First-principles data

According to r2SCAN meta-GGA, Sc3OsC4 (C2/m) has a volume of 11.6 Å³/atom. As measured, it has a volume of 11.52 Å³/atom (293 K, diffraction). At the r2SCAN meta-GGA level, Mg4Ag3Zn (R-3m) shows a volume of 17.9 Å³/atom. According to r2SCAN meta-GGA, LaAgGa2Al4 (P4/mmm) has a volume of 19.6 Å³/atom. At the r2SCAN meta-GGA level, SrPdO3 (Pnma) shows a volume of 12.4 Å³/atom. At the r2SCAN meta-GGA level, Ni3AuP8 (R-3) shows a volume of 14.3 Å³/atom. According to r2SCAN meta-GGA, ThRh3 (Pm-3m) has a volume of 17.3 Å³/atom. Experiment gives it a volume of 18.17 Å³/atom (diffraction). According to r2SCAN+rVV10, LiTlTiTe3 (P2_1/m) has a volume of 28.0 Å³/atom. At the r2SCAN+rVV10 level, SrMgTe2 (Pnma) shows a volume of 35.5 Å³/atom. According to r2SCAN meta-GGA, La4FeAg (C2/c) has a volume of 30.2 Å³/atom. At the r2SCAN+rVV10 level, C2H5O5P (P2_12_12_1) shows a volume of 8.8 Å³/atom. At the r2SCAN+rVV10 level, KPaTe2Cl (P2_1/m) shows a volume of 37.2 Å³/atom. According to r2SCAN meta-GGA, ScMg2Ag2 (Cmmm) has a volume of 20.8 Å³/atom.